First-principles data

| Crystal | Space group | System | measured | Method | Volume [Å³/atom] |
|---|---|---|---|---|---|
| CoPtSi2 | P21 | +0.75% biaxial strain in the (010) plane | - | GGA-PBEsol | 12.6 |
| B3Al4NAs6 | R3m | - | - | PET-OMAD-S+D3(BJ) (machine-learned potential) | 16.5 |
| 1T'-TaTe₂ | C2/m | +2.4% biaxial strain in the (001) plane | unstrained TaTe2 (C2/m): volume 26.32 Å³/atom (diffraction) | PBE+D3(BJ) | 26.2 |
| Li₂LuCl₅ | I4/m | - | - | LDA | 21.3 |